Calculated properties

NaLiS2 (P3m1), +1.5% biaxial strain in the (0001) plane by DFT (PBE) => calculated energy band gap 1.21 eV
Ni$_2$InSb (Pmn2$_1$), ε_[001] = -3%, uniaxial by DFT (r2SCAN) => DOS near E$_F$ (about ±0.2 eV) 0.423 states/eV per atom
zinc-blende GaAs (F-43m), -4.5% uniaxial strain along [111], other dimensions held by DFT (PBE) => calculated energy band gap 0.29 eV [lab value: unstrained GaAs (zincblende, F-43m): band gap 1.43 eV]
Sb$_2$Te$_3$, 2D form by PBE+D3(BJ) => ionization energy 4.77 eV
Mo3SnTe8 (Pmm2) by SCAN (remark: doubtful: it includes the strain energy of another functional's geometry) => formation energy per atom -0.10 eV per atom
IrCu$_2$Al$_3$ (Fmm2), 6 GPa by DFT (PBEsol) => V/N 13.2 Å³ per atom
SiGe$_2$N$_4$ (I$\bar{4}$2d), (001)-plane biaxial strain: -1% by PET-OMat-S (machine-learned potential) => V/N 10.9 Å³ per atom
Co (Fd-3m) by EAM (force field) => V/N 12.2 Å³ per atom [lab value: Co (Fm-3m): volume 11.13 Å³/atom (291 K, diffraction)]